## KGaTe2 in I4/mcm
hybrid DFT (HSE06) results
net moment: 0.0 μB per atom

## ZnGa2SiAs4(001) slab in P-42m
r2SCAN+rVV10 results
surface energy: 1.0 J/m²

## SrB12O19 in Pmn21
DFT (r2SCAN) results
volume: 8 Å³ per atom

## BaIrO4(-111) slab in P-1
DFT (r2SCAN) results
surface energy: 0.5 J/m²

## ZrGe in Fm-3m
DFT (PBEsol) results
net moment: 0.0 μB per atom

## HfNb3Mn4Fe2Si2 in Cm
DFT (r2SCAN) results
net moment: 0.0 μB per atom

## Ni5AuB4 in C2/m
DFT (PBEsol) results
bulk modulus: 248 GPa

## Ti7V2TlSnC8 in P3m1, (0001) surface
DFT (r2SCAN) results
surface energy: 0.5 J/m²

## TlSe-type TlInS2
hybrid DFT (HSE06) results
calculated least direct gap: 1.49 eV
calculated band gap with spin-orbit coupling: 1.28 eV
measured: TlInS2 (C2/c): band gap 2.2 eV (indirect); TlInS2 (layered, C2/c): smallest direct gap 2.58 eV (10 K, absorption and reflection spectroscopy)

## Be4HfN4 in P2/c
DFT (r2SCAN) results
density: 5.83 g/cm³
energy above competing phases: 134 meV/atom
cohesive energy: 5.78 eV/atom

## LiCuZnTe2 in P3m1
hybrid DFT (HSE06) results
calculated band gap: 1.5 eV

## Zr2B2C in R-3m
DFT (r2SCAN) results
volume: 11 Å³ per atom